Calculated properties

crystal, symmetry, case, functional, remark, result, observed
Ta3WS8 (tantalum tungsten sulfide), "Imm2, #44", -1.2% biaxial strain in the (010) plane, LDA, -, "DOS within ~0.4 eV of EF 0.501 states/eV per atom; ΔE vs. the undeformed cell 4.469 meV per atom; average in-plane normal stress (+ tensile, − compressive) -3.627 GPa", -
ReSeTe, P3m1, on the lattice of WSeTe, LDA, -, DOS within ~0.4 eV of EF 0.838 states/eV per atom; largest local magnetic moment (spin contribution) 0.000 μB, -
Ni6GeSi5, "Pmm2, #25", -, LDA, -, DOS within ~0.4 eV of EF 0.285 states/eV per atom, -
WTi3S3Se5, Pm, +2.25% biaxial strain in the (001) plane, optB86b-vdW, -, DOS within ~0.4 eV of EF 0.565 states/eV per atom, -
Ta2Nb5VN8 (tantalum niobium vanadium nitride), "P3m1, #156", at 12 GPa, r²SCAN, -, DOS within ~0.4 eV of EF 0.319 states/eV per atom, -
Ru-Ir compound Ru6Ir, "P-3m1, #164", at 1.5 GPa, PBE, -, DOS within ~0.4 eV of EF 0.823 states/eV per atom, -
HfZr3Ti2N6 (hafnium zirconium titanium nitride), "Amm2, #38", -3% biaxial strain in the (001) plane, PBEsol, doubtful, DOS within ~0.4 eV of EF 0.337 states/eV per atom, -
TaVO4 (tantalum vanadium oxide), "P-421m, #113", on the lattice of TaNbO4, PBE, -, DOS within ~0.4 eV of EF 0.348 states/eV per atom; spin polarization near EF 95.83 %; largest local magnetic moment (spin contribution) 1.735 μB, -
NbTi2MoS8, P-6m2, +0.8% uniaxial strain along [11-20], PBE+D3(BJ), -, DOS within ~0.4 eV of EF 0.406 states/eV per atom; ΔE vs. the undeformed cell 0.490 meV per atom; uniaxial stress (tension positive) 1.239 GPa, -
CaMgPt6O8, Pm-3, +3% biaxial strain in the (110) plane, LAK, doubtful, DOS within ~0.4 eV of EF 0.191 states/eV per atom, -
HfFe6Ge6-type LuMn6Sn6, -, -, PBE, -, DOS within ~0.4 eV of EF 0.560 states/eV per atom; spin polarization near EF -16.28 %; largest local magnetic moment (spin contribution) 2.252 μB, "ordered moment = 2.15 μB (for Mn, 2 K, neutron diffraction)"
mu-Nb7Co6, -, -0.5% uniaxial strain along [0001], MS2, -, DOS within ~0.4 eV of EF 0.945 states/eV per atom, -